Simulation summary

Task: estimate the r2SCAN result for ScGa$_2$Al$_2$N$_5$ [R3m] (remark: without LO-TO splitting).
Answer: ω$_{max}$(Γ) 806 cm⁻¹

Q: What does HSE06 give for LaCoNiAs2 [I-4m2] (-3% uniaxial strain along [001]) (remark: doubtful; without LO-TO splitting)?
A: The ω$_{max}$(Γ) is 219 cm⁻¹.

Task: estimate the PBEsol result for HfTaZn2 [P4/mmm] (remark: without LO-TO splitting).
Answer: ω$_{max}$(Γ) 213 cm⁻¹

Task: estimate the PBEsol result for Sr2Lu2Cu2Se3S3 [Cm] (+1.5% uniaxial strain along [010]) (remark: without LO-TO splitting).
Answer: ω$_{max}$(Γ) 287 cm⁻¹

Task: estimate the r2SCAN result for CoPt$_8$ [I4/mmm] (at 5 GPa) (remark: without LO-TO splitting).
Answer: ω$_{max}$(Γ) 197 cm⁻¹

Task: estimate the r2SCAN result for Ga$_2$Al$_2$P$_3$Sb [C2] (at 3 GPa) (remark: without LO-TO splitting).
Answer: ω$_{max}$(Γ) 457 cm⁻¹

Task: estimate the PBEsol result for ZrPt$_2$Ag [I4/mmm] (remark: without LO-TO splitting).
Answer: ω$_{max}$(Γ) 202 cm⁻¹

Q: What does PET-MAD-S 1.6 (machine-learned potential) give for Cs$_2$PbCl$_2$At$_2$ [I4/mmm] (at 3 GPa) (remark: without LO-TO splitting)?
A: The ω$_{max}$(Γ) is 199 cm⁻¹.

Task: estimate the r2SCAN result for Fr$_2$MoOI$_5$ [I4mm] (-4.5% uniaxial strain along [110], other dimensions held) (remark: not the ground state; without LO-TO splitting).
Answer: ω$_{max}$(Γ) 979 cm⁻¹

Q: What does PBEsol give for wurtzite indium monoantimonide (+5.4% shear strain between [1-100] and [0001]) (remark: without LO-TO splitting)?
A: The ω$_{max}$(Γ) is 175 cm⁻¹.
In the lab, unstrained InSb (F-43m) shows a highest zone-centre phonon of 179.5 cm⁻¹ (300 K, THz-TDS and far-FTIR reflectivity).

Q: What does MACE-MPA-0 (machine-learned potential) give for Cr$_2$MoFe [Fm$\bar{3}$m] (remark: not the ground state; without LO-TO splitting)?
A: The ω$_{max}$(Γ) is 222 cm⁻¹.

Q: What does r2SCAN+D4 give for Li$_2$CdCl$_2$Br$_2$ [Cmmm] (remark: without LO-TO splitting)?
A: The ω$_{max}$(Γ) is 304 cm⁻¹.

Q: What does PET-OMat-S (machine-learned potential) give for ScPd2Au [P4/mmm] (remark: without LO-TO splitting)?
A: The ω$_{max}$(Γ) is 192 cm⁻¹.

Task: estimate the SevenNet-l3i5 (machine-learned potential) result for Sr$_2$Mn$_2$OTe$_2$F$_2$ [I4/mmm] (remark: without LO-TO splitting).
Answer: ω$_{max}$(Γ) 453 cm⁻¹

Task: estimate the PET-OMAD-S (machine-learned potential) result for YGaH$_6$ [R$\bar{3}$m] (+2% biaxial strain in the (0001) plane, other dimensions held) (remark: without LO-TO splitting).
Answer: ω$_{max}$(Γ) 1530 cm⁻¹

Q: What does r2SCAN+rVV10 give for W$_2$CrSe$_4$Te$_2$ [P3m1] (-3.6% uniaxial strain along [0001]) (remark: not the ground state; doubtful; without LO-TO splitting)?
A: The ω$_{max}$(Γ) is 351 cm⁻¹.

Q: What does PBEsol give for TaMo5 [Cmmm] (at 15 GPa) (remark: without LO-TO splitting)?
A: The ω$_{max}$(Γ) is 291 cm⁻¹.

Task: estimate the PET-OMat-S (machine-learned potential) result for InGa$_2$P$_2$As [I$\bar{4}$m2] (remark: without LO-TO splitting).
Answer: ω$_{max}$(Γ) 335 cm⁻¹

Task: estimate the PBEsol result for Ti$_3$MoRh$_2$ [P4/mmm] (remark: without LO-TO splitting).
Answer: ω$_{max}$(Γ) 306 cm⁻¹

Q: What does HSE06 give for Mg$_2$Sc$_3$Ag [P4/mmm] (remark: without LO-TO splitting)?
A: The ω$_{max}$(Γ) is 263 cm⁻¹.

Q: What does GFN1-xTB (tight binding) give for ZrSe$_3$ (zirconium triselenide) [P2$_1$/m] (+2% uniaxial strain along [010], other dimensions held) (remark: without LO-TO splitting)?
A: The ω$_{max}$(Γ) is 243 cm⁻¹.
Experiment gives unstrained ZrSe3 (ZrSe3 type, P21/m) a highest zone-centre phonon of 302 cm⁻¹ (Ag mode, Se-Se pair stretch, Raman).

Q: What does PBEsol give for MgAuZn2 [I4/mmm] (remark: without LO-TO splitting)?
A: The ω$_{max}$(Γ) is 267 cm⁻¹.

Task: estimate the r2SCAN result for L12 Mn$_3$Ge [Pm$\bar{3}$m] (-2.4% uniaxial strain along [001]) (remark: without LO-TO splitting).
Answer: ω$_{max}$(Γ) 277 cm⁻¹

Task: estimate the PBEsol result for Be2Hg2Zn3Te7 [R3m] (remark: without LO-TO splitting).
Answer: ω$_{max}$(Γ) 467 cm⁻¹

Task: estimate the r2SCAN result for B-divanadium pentoxide [C2/c] (+4.5% biaxial strain in the (010) plane, other dimensions held) (remark: without LO-TO splitting).
Answer: ω$_{max}$(Γ) 948 cm⁻¹
In the lab, unstrained V2O5 (layered V2O5 (PDF 41-1426), Pmmn) shows a highest zone-centre phonon of 996 cm⁻¹ (powder, operando Raman spectroscopy).

Task: estimate the r2SCAN result for Ta$_6$O [C2/m] (at 20 GPa) (remark: without LO-TO splitting).
Answer: ω$_{max}$(Γ) 719 cm⁻¹

Task: estimate the SevenNet-0 (machine-learned potential) result for ZrTiPd$_2$Cu$_2$In$_2$ [P$\bar{4}$m2] (remark: without LO-TO splitting).
Answer: ω$_{max}$(Γ) 200 cm⁻¹

Q: What does PBEsol give for NaBiSSe [R3m] (remark: without LO-TO splitting)?
A: The ω$_{max}$(Γ) is 222 cm⁻¹.

Task: estimate the HISS result for SrCa$_2$F$_6$ [P$\bar{3}$1m] (+0.8% biaxial strain in the (0001) plane) (remark: without LO-TO splitting).
Answer: ω$_{max}$(Γ) 389 cm⁻¹

Q: What does PET-OMAD-S (machine-learned potential) give for MgCdHgTe$_3$ [P$\bar{4}$m2] (remark: without LO-TO splitting)?
A: The ω$_{max}$(Γ) is 266 cm⁻¹.

Task: estimate the CHGNet 0.3.0 (machine-learned potential) result for Ni$_4$N (tetranickel nitride) [Pm$\bar{3}$m] (remark: without LO-TO splitting).
Answer: ω$_{max}$(Γ) 363 cm⁻¹

Q: What does PBEsol give for BeTe (beryllium telluride) [F$\bar{4}$3m] (remark: without LO-TO splitting)?
A: The ω$_{max}$(Γ) is 472 cm⁻¹.
Measurements on BeTe (F-43m) find a highest zone-centre phonon of 461 cm⁻¹ (film, Raman scattering).